Simulation summary

Formula & Symmetry & Case & Method & Remark & Volume [Å³ per atom] & measured \\
\hline
Be4PdZn & F-43m & - & PET-OMat-S (machine-learned potential) & - & 9.8 & - \\
CaLuB6C6 & R3m & - & PET-OMat-S (machine-learned potential) & doubtful: it relaxed to a cell whose proportions differ from the given one's by over 8% & 9.9 & - \\
cubic LAO & - & external pressure of 9 GPa & LDA & - & 10.1 & LaAlO3 (Pm-3m) at ambient pressure: volume = 11.08 Å³/atom (diffraction) \\
cristobalite-like boron arsenate & - & ε_[110] = +3%, uniaxial & PET-OMAD-S+D3(BJ) (machine-learned potential) & - & 11.5 & unstrained BAsO4 (I-4): volume = 11.26 Å³/atom (diffraction) \\
Hf2ZrO6 & P-3m1 & - & r2SCAN & - & 10.8 & - \\
cotunnite-type barium iodide & - & (001) in-plane biaxial strain of +4.5% & PBEsol & - & 41.4 & unstrained BaI2 (Pnma): volume = 42.18 Å³/atom (diffraction) \\
selenium disulfide & C2 & external pressure of 4 GPa & r²SCAN+D3(BJ) & - & 21.2 & - \\
ordered Sc0.8Al0.2N & R-3m & - & SevenNet-l3i5+D3(BJ) (machine-learned potential) & - & 10.6 & - \\
Mg4S2SeTe & P2/m & - & PBE & - & 21.2 & - \\
Au2CuInSb & P3m1 & - & PET-OMAD-S (machine-learned potential) & - & 19.7 & - \\
Y2BiO2 & I4/mmm & (001) in-plane biaxial strain of +1.5% & PBE & - & 20.9 & - \\
ScAlTe2H2 & Pmm2 & external pressure of 12 GPa & PBE & - & 15.1 & - \\
GeSi5N8 & I-4 & +1.5% biaxial strain in the (001) plane & PBE & - & 10.2 & - \\
rock salt cadmium(II) oxide & - & - & PBE+D3(BJ) & - & 13.1 & volume = 12.94 Å³/atom (diffraction) \\
magnesium aluminum oxide & R3m & (0001) in-plane biaxial strain of -0.5% & rigid-ion Morse (force field) & - & 9.2 & unstrained MgAl2O4 (Fd-3m): volume = 9.42 Å³/atom (diffraction) \\
AlIn3Sb2P2 & Cmm2 & external pressure of 3 GPa & PBEsol & - & 27.0 & - \\